First-principles data

Within WC, silver at the silicon position in tetragonal diplatinum silicide (1/8 substitution) is found to have a density of states N(E) averaged over approximately EF ± 0.4 eV of 0.296 states/eV per atom.
the TiCrC (11-20) surface (space group R3m, no. 160) (5.9 Å thick layer) was studied in MS-B86bl, where its density of states N(E) averaged over approximately EF ± 0.2 eV equals 0.681 states/eV per atom.
the CrTaC2 (110) surface (space group P4/mmm, no. 123) (10.8 Å thick layer) was studied in LDA (remark: doubtful: it includes the strain energy of another functional's geometry), where its surface energy equals 1.7 J/m^2.
Within PBEsol, RhCo2Ni (space group P3m1) is found to have an elastic stiffness constant C12 of 180.4 GPa, an elastic stiffness constant C13 of 141.9 GPa, an elastic stiffness constant C33 of 443.5 GPa, an elastic stiffness constant C44 of 89.99 GPa, a maximum site-projected spin moment of 1.758 μ_B and a Poisson's ratio from the Hill-averaged bulk and shear moduli of 0.302.
Mo2Se3Te (space group P2/m, no. 10) was studied in rev-vdW-DF2, where its calculated Eg^dir equals 0.966 eV. Measurements on Mo2Se3Te (alloy, P63/mmc) find an optical gap of 1.42 eV (1 layer, photoluminescence peak).
Within HSE06+D3(BJ), Br substituting for S (site 8 of 8) in HfZr2TiS8 (space group P1) (1 in 16) (remark: doubtful) is found to have a calculated largest spacing between adjacent energy levels near the Fermi level of 0.948 eV.
Within PBEsol, indium at the silicon position (next to 4 Nb, 9 Si and 1 Ti) in TiNb2Si6 (space group C222, no. 21) (1/24 substitution) is found to have a density of states N(E) averaged over approximately EF ± 0.4 eV of 0.295 states/eV per atom.
A neutral oxygen interstitial in Ga5AlAs5Sb (space group Pm, no. 6) (24-atom supercell, referenced to the pure elements) was studied in PBEsol, where its defect formation energy equals -1.7 eV.
The (110) surface of CoPtNi2Al2 (space group P4mm) (4.0 Å film) was studied in PBEsol+SOC, where its work function Φ equals 4.9 eV.
Mg2Zn4SeTe5 (space group P3m1, no. 156) was studied in r2SCAN, where its lattice constant a equals 4.335 Å and its unit-cell parameter c equals 21.56 Å.
Within HSE06, Ti substituting for Zr (14-fold site) in MgZr6N (space group P-1) (1 in 18) is found to have a ΔE_sub of 0.4 eV.
The (11-20) surface of Cs3K2AuAs2 (space group R-3m) (11.9 Å film) was studied in PET-MAD-S 1.6 (machine-learned potential), where its surface energy equals 0.3 J/m^2.
The (110) facet of CuV2O6 (copper metavanadate) (space group P-1, no. 2) (9.6 Å thick layer) was studied in PBEsol, where its surface energy equals 0.7 J/m^2.
Within r2SCAN, a neutral aluminum antisite on the copper site (next to 3 Ag and 9 Cu) in Ag3Cu2Al3 (space group P3m1, no. 156) (supercell of 32 atoms) is found to have an avg. 1NN radial relaxation around the defect (+ outward, − inward) of 0.013 Å and a maximum host-atom displacement of 0.036 Å.
A freestanding sheet of UO2F2 (uranyl difluoride) (space group R-3m, no. 166) (3-layer slab) was studied in rVV10, where its cleaving energy equals 0.3 J/m^2.
the Pt2Pd5 (001) surface (space group C2/m, no. 12) (12.2 Å thick layer) was studied in PBEsol, where its surface energy equals 2.0 J/m^2.
Within PET-MAD-S 1.6+D3(BJ) (machine-learned potential), a neutral Fr vacancy in FrSnBr3 (space group Pm-3m) (35-atom cell, from the pure elements) is found to have a defect formation energy of 3.0 eV.
Within HSEsol, Ir2Si (space group Pnma, no. 62) is found to have a density of states N(E) averaged over approximately EF ± 0.4 eV of 0.313 states/eV per atom.
Within LDA, Mg3Au2Ag2 (space group R-3m, no. 166) (remark: doubtful: it includes the strain energy of another functional's geometry) is found to have a formation energy of -0.4 eV/atom.
Within PBEsol, Sn substituting for Al in Ti3Ir2NiAl3 (space group P-62m) (1 in 9) is found to have a density of states N(E) averaged over approximately EF ± 0.4 eV of 0.467 states/eV per atom.
Fe4Co3Ni9 (space group P-4m2, no. 115) was studied in optB86b-vdW (remark: doubtful: it includes the strain energy of another functional's geometry), where its formation energy equals -0.1 eV/atom.
Within MS0, a neutral sulfur self-interstitial in NbMo2ReS8 (space group Imm2, no. 44) (24-atom supercell, referenced to the pure elements) (remark: doubtful: it includes the strain energy of another functional's geometry) is found to have a defect formation energy of 3.0 eV.
Within GW (G0W0 from r2SCAN), the (110) surface of Ba2V2O7 (space group C2/m) (6.2 Å film) (remark: doubtful) is found to have a calculated bandgap of 6.6 eV. Measurements on bulk Ba2V2O7 (P-1) find a band gap of 3.09 eV (powder, UV-visible absorption edge).
β-dichromium nitride (space group P-31m, no. 162) was studied in r2SCAN, where its density of states N(E) averaged over approximately EF ± 0.4 eV equals 1.021 states/eV per atom.